Calculated properties

CsRbHOBr (Cm) / DFT-PBEsol / ΔEf: -1.54 eV/atom
α-quartz SiO2, +4.5% shear deformation between [1-100] and [0001] / EV93 / calculated lowest direct bandgap: 6.663 eV; vs measured: unstrained SiO2 (P42/mnm): optical gap 8.75 eV (single crystal, 290 K, optical absorption threshold)
Ba2IrZnN (P4/mmm), +2% axial strain in the [110] direction / DFT (r2SCAN) / average volume per atom: 25.6 Å³ per atom
KRbIn2As2O (Cm), +2.25% shear strain between [010] and [100] / SOGGA / calculated lowest direct bandgap: 0.780 eV